{"formula": "PtCu3", "sg": "Pm-3m", "case": "Ir substituting for Pt, 1 in 8", "xc": "r2SCAN", "density of states within about 0.4 eV of the Fermi level [states/eV per atom]": 0.448}
{"formula": "WTi (100)", "sg": "Cmmm", "case": "7.8 Å film", "xc": "PBE", "remark": "doubtful: it includes the strain energy of another functional's geometry", "surface energy [J/m2]": 2.62}
{"formula": "WMoGeSi3", "sg": "Amm2", "xc": "PBEsol", "density of states within about 0.2 eV of the Fermi level [states/eV per atom]": 0.103}
{"formula": "Al3N2P", "sg": "Imm2", "case": "neutral V_P, 30-atom cell", "xc": "PBE", "calculated widest gap near the Fermi level [eV]": 0.368, "calculated gap between filled and empty levels [eV]": 0.000}
{"formula": "RbCsH2", "sg": "R-3m", "case": "neutral Rb_Cs, 28-atom cell, from the pure elements", "xc": "SCAN", "remark": "doubtful: it includes the strain energy of another functional's geometry", "formation energy [eV]": 0.04}
{"formula": "Pb2SSe (110)", "sg": "P4/mmm", "case": "9.0 Å film", "xc": "PBEsol", "ionization energy [eV]": 4.36}
{"formula": "GaAl2Sc3N6", "sg": "R3", "case": "neutral Ga_Sc, 24-atom cell, from the pure elements", "xc": "PBE", "formation energy [eV]": 2.34}
{"formula": "FeSi-type ruthenium monosilicide", "sg": "P2_13", "measured": "a = 4.701 Å (powder)", "xc": "PBE", "lattice constant a [Å]": 4.736}
{"formula": "Cd2HgZnS4", "sg": "P3m1", "xc": "RPBE", "calculated widest gap near the Fermi level [eV]": 0.829, "calculated gap between filled and empty levels [eV]": 0.829}
{"formula": "TlAuI4", "sg": "P2_1/c", "case": "sheet, 2 layers", "xc": "rev-vdW-DF2", "calculated band gap [eV]": 0.27}
{"formula": "Sc4COCl4", "sg": "P2/m", "case": "sheet, 1 layer", "xc": "PBE+D3(BJ)", "density of states within about 0.2 eV of the Fermi level [states/eV per atom]": 0.310}
{"formula": "InI (indium(I) iodide)", "sg": "Cmcm", "case": "(001) slab, 7.0 Å film", "xc": "HSE06", "electron affinity [eV]": 3.23}
{"formula": "Hf2CO", "sg": "R-3m", "case": "(10-10) surface, 5.6 Å film", "xc": "PBEsol", "density of states within about 0.2 eV of the Fermi level [states/eV per atom]": 0.475}
{"formula": "AuAg3Cs4O4", "sg": "Fmm2", "xc": "PBEsol", "shear modulus (Hill average) [GPa]": 9.23, "Young's modulus (Hill average) [GPa]": 24.65, "highest zone-centre vibration of the computed cell [cm⁻¹]": 530.4, "energy of mixing from CsAuO and CsAgO in the I4/mmm structure [meV/atom]": -3.621, "Poisson's ratio (Hill average)": 0.335, "longitudinal speed of sound in a polycrystal [km/s]": 2.513}
{"formula": "Al9Sr5", "sg": "R-3m", "measured": "a = 5.881, c = 35.71 Å (diffraction)", "xc": "PBE", "lattice constant a [Å]": 5.870, "lattice constant c [Å]": 35.74, "density [g/cm³]": 3.181, "mean distance to the nearest neighbour [Å]": 2.980, "mean distance from Sr to its 14 nearest neighbours [Å]": 3.544}
{"formula": "BiSbSeTe2", "sg": "R3m", "case": "sheet, 2 layers", "xc": "LDA", "remark": "doubtful", "electron affinity [eV]": 4.81}
{"formula": "AlAgOSe", "sg": "R3m", "xc": "LDA", "remark": "doubtful", "density of states within about 0.4 eV of the Fermi level [states/eV per atom]": 0.233}
{"formula": "AlBN2", "case": "C substituting for N (next to 2 B) in a sheet, 1 in 16", "xc": "HSE06", "ionization energy [eV]": 6.12}
{"formula": "Bi2ZnO6", "sg": "Pmn2_1", "xc": "MACE-MPA-0+D3(BJ) (machine-learned potential)", "volume [Å³/atom]": 13.7}
{"formula": "Mn", "sg": "Fm-3m", "case": "(110) surface, 13.5 Å film", "xc": "PBE", "remark": "doubtful", "density of states within about 0.2 eV of the Fermi level [states/eV per atom]": 1.421}
{"formula": "Al2CuCo (010)", "sg": "Pmc2_1", "case": "5.1 Å film", "xc": "PBE", "density of states within about 0.2 eV of the Fermi level [states/eV per atom]": 0.756}
{"formula": "BC15", "case": "sheet, far pair", "xc": "WC", "remark": "doubtful: it includes the strain energy of another functional's geometry", "interaction energy of the pair (negative for attraction) [eV]": -0.112}
{"formula": "manganese aluminate spinel", "measured": "ordered moment = 3.91 μB (cubic, for Mn, 4.2 K)", "xc": "AM05", "largest spin moment on one atom [μB]": 4.327}
{"formula": "ilmenite-type manganese metastannate", "case": "neutral V_Mn, 40-atom cell", "xc": "PBE", "net spin moment of the cell [μB]": 3, "largest spin moment on one atom [μB]": 4.024}